Simulation summary

## Ge3 Si2 Sn1 in P3m1
GGA-PBE results
mean density of states in a window of roughly ±0.4 eV centred on E_F: 0.085 states/eV per atom

## C49 titanium disilicide(100), 5.3 Å film
GGA-PBEsol results
WF: 4.44 eV
lab value: TiSi2 (Fddd): work function = 4.53 eV (photoemission in ultrahigh vacuum)

## silver indium telluride (AgInTe2) in R-3m, neutral Te_In, 28-atom cell
r²SCAN results
mean density of states in a window of roughly ±0.4 eV centred on E_F: 0.387 states/eV per atom

## Mo1 Se1 Te3 Ti1 in P3m1, Cl_Te (site 1 of 3), 16.7% Cl
PBE0 results
remark: doubtful: the moment doesn't fit the electron count, so bands are partly filled on this k-mesh
theoretical energy separation between the highest filled and lowest empty states: 0.000 eV
net μ_spin per cell: 1.125 Bohr magnetons
highest spin moment of any atom: 0.877 Bohr magnetons